When Sr5Ag (P4/mmm) is calculated with DFT-HSE06, the volume per atom is 48 Å³ per atom.
When TaIrCo4 (F-43m) (-1.5% (001) biaxial strain) is calculated with DFT-r2SCAN (remark: doubtful), the volume per atom is 12 Å³ per atom.
When UCoGa5 (P4/mmm) (+1% (001) biaxial strain) is calculated with TM, the volume per atom is 17 Å³ per atom. As measured, unstrained UCoGa5 (P4/mmm) has a volume of 17.24 Å³/atom (diffraction).
We ran DFT-r2SCAN on LiCu2TaSeS3 (Cm) and found that its volume per atom is 23 Å³ per atom.
We ran DFT-HSE06 on BaLa5Se8 (I-4) and found that its volume per atom is 27 Å³ per atom.
When RbKSc2S4 (P-6m2) is calculated with DFT-PBEsol, the volume per atom is 23 Å³ per atom.
We ran DFT-PBEsol on MgCdZn4Te6 (Cm) and found that its volume per atom is 30 Å³ per atom.
When SiO2 (P212121) (-1% biaxial strain in the (001) plane) is calculated with DFT-PBEsol, the volume per atom is 15 Å³ per atom. Experiment gives unstrained SiO2 (P212121) a volume of 15.57 Å³/atom (diffraction).
We ran MACE-MPA-0 (machine-learned potential) on Mg2CdSnSe4 (Pmm2) and found that its volume per atom is 24 Å³ per atom.
When SrCa2Ga4 (Immm) is calculated with DFT-PBEsol, the volume per atom is 25 Å³ per atom.
We ran CHGNet 0.3.0+D3(BJ) (machine-learned potential) on monoclinic InTaO4 (-2% (010) biaxial strain) and found that its volume per atom is 12 Å³ per atom. In experiments on unstrained InTaO4 (P2/c), the volume is 11.98 Å³/atom (diffraction).
When zircon-type LuVO4 (I41/amd) (-0.5% uniaxial strain parallel to [110]) is calculated with DFT-r2SCAN, the volume per atom is 13 Å³ per atom. As measured, unstrained LuVO4 (I41/amd) has a volume of 12.80 Å³/atom (298 K, diffraction).
We ran DFT-PBEsol on Mn2PdAu3 (Cmmm) and found that its volume per atom is 16 Å³ per atom.
When cubic ScPb2TaO6 (Fm-3m) (at 6 GPa) is calculated with DFT-PBEsol, the volume per atom is 13 Å³ per atom.
We ran PET-MAD-S 1.6 (machine-learned potential) on Mg2LaPt (Cmcm) and found that its volume per atom is 23 Å³ per atom.
We ran DFT (LDA) on nevskite (BiSe) and found that its volume per atom is 28 Å³ per atom. In the lab, BiSe (Fm-3m) shows a volume of 26.87 Å³/atom (diffraction).
When Li3NbS2Se2 (Cc) is calculated with DFT-r2SCAN, the volume per atom is 29 Å³ per atom.
We ran MACE-MPA-0 (machine-learned potential) on AgZn2GaS4 (Ama2) and found that its volume per atom is 21 Å³ per atom.
When AsTe (Fm-3m) is calculated with SCAN, the volume per atom is 25 Å³ per atom.
We ran rev-vdW-DF2 on CoTeCl (C2/m) and found that its volume per atom is 21 Å³ per atom.
When Ti (R-3m) (-1.6% uniaxial strain parallel to [1-100]) is calculated with DFT-PBEsol, the volume per atom is 17 Å³ per atom. Experimentally, unstrained Ti (P63/mmc) has a volume of 17.66 Å³/atom (diffraction).
We ran DFT-HSE06 on Al5SeP4 (R-3m) and found that its volume per atom is 17 Å³ per atom.
We ran SCAN+rVV10 on Ge2Sn2S5Se3 (P3m1) (under an applied pressure of 2 GPa) and found that its volume per atom is 21 Å³ per atom.
When WSn2S4Se2 (P-1) (P-1-ordered) is calculated with r2SCAN+rVV10, the volume per atom is 23 Å³ per atom.